Q: What does r2SCAN give for antiperovskite Mn3PdN (Pm-3m) (remark: In frozen waves, with the same functional and other k-points, the mode nearest to the one at 573 cm⁻¹ lies at 549, so that frequency is doubtful)?
A: The pressure coefficient of the highest-frequency mode is 7.0 cm-1/GPa, the mode Grüneisen parameter of the highest-frequency phonon is 1.65, the minimum mode Grüneisen parameter for frequencies at or above 50 cm-1 is 0.93 and the bulk modulus (K) is 136 GPa.

Q: What does r2SCAN give for Al₄Ga₂O₉ (P3̄c1)?
A: The pressure coefficient of the highest-frequency mode is 3.9 cm-1/GPa, the mode Grüneisen parameter of the highest-frequency phonon is 1.17, the minimum mode Grüneisen parameter for frequencies at or above 50 cm-1 is 0.73 and the bulk modulus (K) is 249 GPa.

Q: What does r2SCAN give for Cl₂Cs₂H₆O₆Te (P2₁/c)?
A: The pressure coefficient of the highest-frequency mode is -19.4 cm-1/GPa, the mode Grüneisen parameter of the highest-frequency phonon is -0.10, the minimum mode Grüneisen parameter for frequencies at or above 50 cm-1 is -0.15 and the bulk modulus (K) is 19 GPa.

Task: estimate the r2SCAN+rVV10 result for SbSc₃Te₃ (I4₁32).
Answer: pressure coefficient of the highest-frequency mode 3.0 cm-1/GPa, mode Grüneisen parameter of the highest-frequency phonon 0.62, minimum mode Grüneisen parameter for frequencies at or above 50 cm-1 0.1 and bulk modulus (K) 50 GPa

When In2S3 (I41/amd) is measured, the bulk modulus is 63 GPa (powder, high-pressure X-ray diffraction).
Task: estimate the r2SCAN+rVV10 result for indium(III) sulfide (Cmc2₁).
Answer: pressure coefficient of the highest-frequency mode 5.5 cm-1/GPa, mode Grüneisen parameter of the highest-frequency phonon 0.53, minimum mode Grüneisen parameter for frequencies at or above 50 cm-1 0.0 and bulk modulus (K) 35 GPa

Experiment gives As2Se3 (amorphous) a bulk modulus of 14 GPa (adiabatic).
Task: estimate the r2SCAN+rVV10 result for arsenic selenide (P3̄m1).
Answer: pressure coefficient of the highest-frequency mode 3.0 cm-1/GPa, mode Grüneisen parameter of the highest-frequency phonon 0.43, minimum mode Grüneisen parameter for frequencies at or above 50 cm-1 0.4 and bulk modulus (K) 36 GPa

Task: estimate the r2SCAN+U result for BiCo₂F₉ (C2).
Answer: pressure coefficient of the highest-frequency mode 1.6 cm-1/GPa, mode Grüneisen parameter of the highest-frequency phonon 0.05, minimum mode Grüneisen parameter for frequencies at or above 50 cm-1 -0.7 and bulk modulus (K) 19 GPa

Q: What does r2SCAN give for G-phase Al₁₆Co₇Zr₆?
A: The pressure coefficient of the highest-frequency mode is 4.7 cm-1/GPa, the mode Grüneisen parameter of the highest-frequency phonon is 1.60, the minimum mode Grüneisen parameter for frequencies at or above 50 cm-1 is 0.5 and the bulk modulus (K) is 137 GPa.

Q: What does r2SCAN give for GeMgSr (Pnma)?
A: The pressure coefficient of the highest-frequency mode is 6.1 cm-1/GPa, the mode Grüneisen parameter of the highest-frequency phonon is 1.03, the minimum mode Grüneisen parameter for frequencies at or above 50 cm-1 is 0.8 and the bulk modulus (K) is 42 GPa.

Task: estimate the r2SCAN result for KBaAsO4 (Pnma).
Answer: pressure coefficient of the highest-frequency mode 8.1 cm-1/GPa, mode Grüneisen parameter of the highest-frequency phonon 0.50, minimum mode Grüneisen parameter for frequencies at or above 50 cm-1 -0.2 and bulk modulus (K) 53 GPa

Q: What does r2SCAN give for perovskite-type BRh₃Tm?
A: The pressure coefficient of the highest-frequency mode is 5.9 cm-1/GPa, the mode Grüneisen parameter of the highest-frequency phonon is 2.23, the minimum mode Grüneisen parameter for frequencies at or above 50 cm-1 is 1.5 and the bulk modulus (K) is 203 GPa.

Q: What does r2SCAN+U give for trirutile O₆V₂W?
A: The pressure coefficient of the highest-frequency mode is 3.7 cm-1/GPa, the mode Grüneisen parameter of the highest-frequency phonon is 1.00, the minimum mode Grüneisen parameter for frequencies at or above 50 cm-1 is -4.7 and the bulk modulus (K) is 227 GPa.